Computed values

Hartree-Fock run on Ba3ZrTi2O9 in Amm2, orthorhombic, (001)-plane biaxial strain: +1%, cell clamped out of plane finished: calculated bandgap energy = 12.35 eV
HSE03 run on Zr2Ta2C3 in C2/m finished: calculated bandgap energy = 0.00 eV
HSE06 run on Rb3TaTe4 in I-43m, cubic, biaxially strained by +1.2% in the (001) plane finished: calculated bandgap energy = 2.09 eV
HSE06 run on Ni3Sb in P63/mmc, at 10 GPa finished: calculated bandgap energy = 0.00 eV
HSE06 run on Mg4S2SeTe in P-4m2 finished: calculated bandgap energy = 2.47 eV
LDA run on InGaB2N4 in I-42m finished: calculated bandgap energy = 2.05 eV
HISS run on C6H12N2O8 in P-1, triclinic finished: calculated bandgap energy = 6.12 eV
B3PW91 run on Ca6SbP5 in P31m finished: calculated bandgap energy = 1.32 eV
B3PW91 run on RuGa2 in Fddd, orthorhombic, biaxially strained by -0.5% in the (001) plane finished: calculated bandgap energy = 0.93 eV [experiment: unstrained RuGa2 (Fddd): band gap 0.36 eV (polycrystal, 95% dense, Arrhenius fit of resistivity above 500 K)]
HSE06 run on Ba2AlSnP in P21/m, monoclinic finished: calculated bandgap energy = 0.48 eV
r²SCAN+rVV10 run on NaLi3PtO4 in P1 finished: calculated bandgap energy = 0.00 eV
r2SCAN run on Mn5In in Cmmm, orthorhombic, under uniaxial strain of -2% in the [010] direction (remark: doubtful: it relaxed to a cell whose proportions differ from the given one's by over 8%) finished: calculated bandgap energy = 0.00 eV